We ran SevenNet-0 (machine-learned potential) on SrSnS3 [R-3c] (on the lattice of BaSnS3) and found that its lowest optical phonon at the zone centre (negative if imaginary) is -81.00 cm⁻¹.
When ZnHgSeTe [Cm] is calculated with PBEsol, the shear modulus (Hill average) is 17.24 GPa, the Young's modulus (Hill average) is 46.31 GPa, the highest zone-centre vibration of the computed cell is 212.2 cm⁻¹, the Poisson's ratio (Hill average) is 0.343, the longitudinal speed of sound in a polycrystal is 3.224 km/s and the transverse speed of sound in a polycrystal is 1.576 km/s.
We ran PBEsol on ordered Cs0.5K0.25Rb0.25AuSe [No. 44] ([100] axis strained by +2%, remaining dimensions unchanged) and found that its calculated smallest direct gap is 1.903 eV.
When Mn3 Ni2 [No. 123] is calculated with PBEsol (remark: doubtful), the density of states within about 0.2 eV of the Fermi level is 0.860 states/eV per atom, the spin polarisation near the Fermi level is -18.93 %, the shear modulus (Hill average) is 61.12 GPa, the Young's modulus (Hill average) is 164.0 GPa, the elastic constant C11 is 248.9 GPa and the elastic constant C12 is 100.9 GPa.
When Li1 V3 [No. 65] is calculated with SevenNet-l3i5 (machine-learned potential), the energy of formation is 0.20 eV per atom.
When Ba1 Pb1 Se2 [No. 123] is calculated with r2SCAN, the energy of formation is -1.51 eV per atom.
In the lab, As2 Nb1 (C2/m) shows a = 9.356, b = 3.382, c = 7.797 Å (powder XRD, on the paper's own axes). In the lab, unstrained As2 Nb1 (monoclinic, C2/m) shows a density of 7.41 g/cm³. We ran r2SCAN on As2 Nb1 [No. 12] ((100) plane strained biaxially by +1.5%) and found that its lattice constant a is 9.366 Å, its lattice constant b is 3.470 Å, its lattice constant c is 7.957 Å, its density is 7.217 g/cm³, its mean distance to the nearest neighbour is 2.617 Å and its shortest distance from As to its first shell of neighbours is 2.448 Å.
We ran MACE-MPA-0 (machine-learned potential) on Mo1 Ni3 [No. 47] and found that its shear modulus (Hill average) is 85.31 GPa, its Young's modulus (Hill average) is 225.3 GPa, its energy relative to the I4/mmm structure is 69.51 meV/atom, its Poisson's ratio (Hill average) is 0.320, its longitudinal speed of sound in a polycrystal is 5.875 km/s and its transverse speed of sound in a polycrystal is 3.021 km/s.
We ran LDA on Ca1 O3 Zr1 [No. 161] (remark: without LO-TO splitting) and found that its top optical phonon is 782 cm⁻¹.
When Cu1 Hf2 Ru1 [No. 225] is calculated with r2SCAN, the energy of formation is -0.43 eV per atom.
When Al1 Ga1 Pb1 Se4 [No. 125] is calculated with B3LYP, the bulk modulus is 30 GPa.
We ran r2SCAN on Ir2PtNi [I-4m2] (on the lattice of Ir2CoNi) and found that its lowest optical phonon at the zone centre (negative if imaginary) is 163.4 cm⁻¹.
When alpha-oxygen (O) is calculated with rVV10, the largest spin moment on one atom is 0.645 μB.
We ran MACE-MPA-0 (machine-learned potential) on Cu1 Pd2 Sc3 [No. 123] and found that its volume is 17.9 Å³ per atom.
When Al3 As1 P2 [No. 156] ((0001) plane strained biaxially by +1.5%) is calculated with PBEsol, the energy relative to the unstrained cell is 5.115 meV/atom and the mean in-plane stress, positive in tension is 2.544 GPa.
We ran LDA on InGa4P3As2 [R3m] and found that its mean electron mass is 0.05 electron masses.
When Be3 S5 Se1 Zn3 [No. 156] is calculated with r2SCAN (remark: without LO-TO splitting), the top optical phonon is 628 cm⁻¹.
We ran PBEsol on ordered Mg0.8Zn0.2S [No. 160] and found that its energy of formation is -1.29 eV per atom.
We ran r2SCAN on H6 K1 Na1 Rb1 Rh1 [No. 156] and found that its lattice constant a is 5.944 Å, its lattice constant c is 5.604 Å, its density is 2.484 g/cm³ and its mean distance to the nearest neighbour is 1.961 Å.
We ran PET-OMAD-S (machine-learned potential) on ordered TaSi0.5Ge0.5 [No. 38] and found that its lowest optical phonon at the zone centre (negative if imaginary) is 89.22 cm⁻¹.
When wolframite-type ScNbO4 [P2/c] is calculated with AM05, the volume is 11.7 Å³ per atom.
We ran r²SCAN+D3(BJ) on Ga2 Sc1 [No. 63] and found that its density of states within about 0.2 eV of the Fermi level is 0.503 states/eV per atom.
When Na4IrO4 [C2/m] is calculated with HSE06, the net moment is 0.33 μB per atom.
We ran LDA on wurtzite Si0.5Ge0.5 and found that its highest zone-centre vibration of the computed cell is 412.9 cm⁻¹.